At the optB86b-vdW level, nickel-site manganese (site 2 of 2) in TiWNi<sub>2</sub>Si<sub>2</sub> (No. 11) (site fraction 1/8) shows a density of states within about 0.4 eV of the Fermi energy of 0.594 states/eV per atom.
According to DFT-LDA, gallium-site cadmium (4-fold site) in Ca<sub>2</sub>Ga<sub>2</sub>O<sub>5</sub> (No. 46) (25% Cd-doped) (remark: doubtful: the moment doesn't fit the electron count, so bands are partly filled on this k-mesh) has a net spin magnetization integrated over the cell of 0.625 μ_B and a largest local spin magnetic moment μ<sub>spin</sub> of 0.155 μ_B.
According to MS2, the (0 1 0) surface of NaMoO<sub>3</sub>F (No. 11) (3.7 Å thick) has a VBM depth below vacuum of 8.19 eV.
According to HSE06 hybrid DFT, the (001) surface of CaLaSe2 (I41/amd) (8.9 Å film) has a calculated E<sub>g</sub> of 0.00 eV.
According to DFT-LDA, Cu2MnSiS4 (I-42m) has a largest local spin magnetic moment μ<sub>spin</sub> of 4.391 μ_B. In the lab, Cu2MnSiS4 (Pmn21) shows an ordered moment of 4.1 μB (for Mn, give or take 0.1, at 2 K, by neutron diffraction, on a powder).
At the TPSS level, a 2D form of Hf<sub>2</sub>SnS<sub>5</sub>Se (No. 8) (2-layer) (remark: doubtful) shows an E<sub>vac</sub> − E<sub>CBM</sub> of 5.56 eV.
At the GGA-PBEsol level, CoPd<sub>2</sub>Cu<sub>3</sub>Sn<sub>2</sub> (No. 47) shows a mean Pd–neighbor distance (12 nearest neighbors) of 2.715 angstrom.
According to HSE06 hybrid DFT, the (1 0 0) surface of beta-TaNO (4.9 Å thick) has a calculated lowest direct band-gap energy E<sub>dir</sub> of 2.295 eV. As measured, bulk TaNO (P21/c) has a smallest direct gap of 2.67 eV (powder, optical).
At the GGA-PBEsol level, the (1 1 0) surface of K<sub>2</sub>Se<sub>5</sub> (No. 12) (12.3 Å thick) shows a surface formation energy of 0.16 J/m^2.
At the optPBE-vdW level, germanium-site aluminum (site 2 of 5) in Sn<sub>6</sub>Ge<sub>5</sub>Si (No. 156) (site fraction 1/15) (remark: doubtful: it includes the strain energy of another functional's geometry) shows a ΔE<sub>sub</sub> of -0.49 eV.
At the r2SCAN+SOC level, the (110) surface of Hf2CN (P4/nmm) (6.8 Å film) shows a density of states within about 0.2 eV of the Fermi energy of 0.201 states/eV per atom.
At the HSE06 hybrid DFT level, SrCaN4 (C2) shows a density of states within about 0.4 eV of the Fermi energy of 0.350 states/eV per atom, an arithmetic mean of the Voigt and Reuss shear moduli of 29.76 GPa, a modulus of elasticity (Hill average) of 76.71 GPa and a Poisson's ratio (Hill) of 0.289.